{"formula": "wurtzite zinc telluride", "sg": "P63mc", "case": "at 1 GPa", "xc": "PBEsol", "computed lowest direct band-gap energy E_dir [eV]": 1.374, "measured": "ZnTe (P63mc): band gap = 2.3 eV (nanostructure, micro-photoluminescence of single nanowires at room temperature)"}
{"formula": "InGa3Al2As6", "sg": "P3m1", "xc": "HSE06", "computed lowest direct band-gap energy E_dir [eV]": 1.045}
{"formula": "La2Ga2AlAs5", "sg": "I-4m2", "xc": "HISS", "computed lowest direct band-gap energy E_dir [eV]": 0.699}
{"formula": "CsAgF6", "sg": "R-3m", "case": "at 1.5 GPa", "xc": "GLLB-SC", "computed lowest direct band-gap energy E_dir [eV]": 3.158}
{"formula": "InSiCN", "sg": "P3m1", "xc": "M06-HF", "computed lowest direct band-gap energy E_dir [eV]": 8.507}
{"formula": "POCl", "sg": "P4/nmm", "xc": "HSE06+D3", "computed lowest direct band-gap energy E_dir [eV]": 2.839}
{"formula": "B2NP", "sg": "Pmn21", "xc": "HSE06", "computed lowest direct band-gap energy E_dir [eV]": 1.548}
{"formula": "In6P5As", "sg": "Pmm2", "xc": "PBEsol", "computed lowest direct band-gap energy E_dir [eV]": 0.352}